1. RbAgPuTe3 in Cmcm: r²SCAN+rVV10 mean atomic volume 33.8 A^3/atom
2. K2ThNpTe4 in P2/m: r²SCAN+rVV10 mean atomic volume 36.2 A^3/atom
3. CaLa2YIr in P4/mmm: r2SCAN meta-GGA mean atomic volume 36.2 A^3/atom
4. Tc2Ru5Ir in Amm2: r2SCAN meta-GGA mean atomic volume 13.7 A^3/atom
5. Hf2IrGa3 in Cm: r2SCAN meta-GGA mean atomic volume 17.0 A^3/atom
6. U2H2Br3Cl in P3m1: r²SCAN+rVV10 mean atomic volume 23.3 A^3/atom
7. Pd5Se4 in P21/c: r2SCAN meta-GGA mean atomic volume 18.8 A^3/atom
8. Ti6AuSb2 in P-62m: r2SCAN meta-GGA mean atomic volume 18.4 A^3/atom
9. Mo3P2 in Pnma: r2SCAN meta-GGA mean atomic volume 14.3 A^3/atom
10. HgZnSn2Sb4 in I-4: r²SCAN+rVV10 mean atomic volume 32.6 A^3/atom
11. Ta2CrFe in Cmcm: r2SCAN meta-GGA mean atomic volume 14.8 A^3/atom
12. Y2RuPdC in P4/mmm: r2SCAN meta-GGA mean atomic volume 18.7 A^3/atom
13. Rb2HgMnBr6 in C2/m: r²SCAN+U+rVV10 mean atomic volume 31.2 A^3/atom
14. Li2Ca2US6 in C2/m: r2SCAN meta-GGA mean atomic volume 23.0 A^3/atom
15. Sr2Pt4SnSi3 in P-4m2: r2SCAN meta-GGA mean atomic volume 19.4 A^3/atom
16. C9H9Cl3 in P-1: r²SCAN+rVV10 mean atomic volume 10.5 A^3/atom [observed: volume 11.11 Å³/atom (154 K, diffraction)]
17. Nd3AlS6 in Cmc21: r²SCAN+rVV10 mean atomic volume 24.6 A^3/atom
18. K2GeP2 in Ibam: r²SCAN+rVV10 mean atomic volume 27.9 A^3/atom
19. Hf6Ni7Al16 in Fm-3m: r2SCAN meta-GGA mean atomic volume 14.7 A^3/atom
20. RbCaNpCl6 in P-31c: r²SCAN+U mean atomic volume 35.0 A^3/atom
21. LaIrPtSi2 in P4/nmm: r2SCAN meta-GGA mean atomic volume 17.9 A^3/atom
22. Sr2Ni2Ag in Immm: r2SCAN meta-GGA mean atomic volume 22.1 A^3/atom
23. Cr2Pt5Al in Pbam: r2SCAN meta-GGA mean atomic volume 14.7 A^3/atom
24. C2H6MnO6 in P21/c: r²SCAN+U+rVV10 mean atomic volume 9.7 A^3/atom [observed: volume 10.10 Å³/atom (diffraction)]
25. Y2Au2Ga3 in C2/m: r2SCAN meta-GGA mean atomic volume 19.9 A^3/atom
26. Pd2CuSn in P4/mmm: r2SCAN meta-GGA mean atomic volume 15.3 A^3/atom
27. Cs2MgH4 in Pnma: r2SCAN meta-GGA mean atomic volume 23.3 A^3/atom [observed: volume 23.59 Å³/atom (diffraction)]
28. ScHf2Rh5 in Pbam: r2SCAN meta-GGA mean atomic volume 15.9 A^3/atom
29. CdNpTiO6 in P-31c: r²SCAN+U mean atomic volume 13.1 A^3/atom
30. Zr2WSi2 in P4/mbm: r2SCAN meta-GGA mean atomic volume 17.0 A^3/atom
31. Sb3SeBr7 in P3m1: r²SCAN+rVV10 mean atomic volume 32.2 A^3/atom
32. Y3CoIn3Sn2 in P-62m: r2SCAN meta-GGA mean atomic volume 23.8 A^3/atom